When unstrained LiO (P63/mmc) is measured, the optical gap is 3.0 eV (powder, 295 K, UV/Vis diffuse reflectance). When hexagonal LiO in P6_3/mmc (biaxial ε_∥ = +1%, (11-20) plane) is calculated with HISS, the calculated minimum direct energy gap is 5.556 eV. When Ba2Br2MgS2 in I4/mmm (biaxial ε_∥ = +1%, (100) plane) is calculated with DFT (r2SCAN) (remark: without LO-TO splitting), the highest Γ-point phonon frequency is 377 1/cm. When CdMg2O8Pt2Zn in Imm2 is calculated with DFT (PBEsol) (remark: doubtful), the average high-frequency dielectric constant is 5.376 and the isotropically averaged refractive index n(λ → ∞) is 2.319. We ran hybrid DFT (HSE06) on Ag3CaGa2 in Cmmm (biaxial ε_∥ = +2%, (001) plane) and found that its minimum optical phonon frequency ω_min at the Γ point (imaginary modes negative) is 49.75 1/cm. We ran DFT (PBEsol) on MgO6Rh2 in P-31m and found that its stiffness matrix element C33 is 138.9 GPa, its stiffness matrix element C44 is 74.52 GPa, its Poisson's ratio from the Hill-averaged bulk and shear moduli is 0.289, its longitudinal sound velocity v_l (polycrystalline) is 6.059 km s⁻¹, its polycrystalline shear wave velocity is 3.298 km s⁻¹ and its θ_D from the mean sound velocity is 499.3 K. We ran PET-OMat-S (machine-learned potential) on Cu2SeSnTe3Zn in Cm and found that its atomic volume is 28 Å³/atom. When SiSn in P6_3mc is calculated with PET-MAD-S 1.6+D3(BJ) (machine-learned potential), the atomic volume is 27 Å³/atom. When AlGaInN3 in P3m1 is calculated with LMBJ, the calculated minimum direct energy gap is 1.809 eV.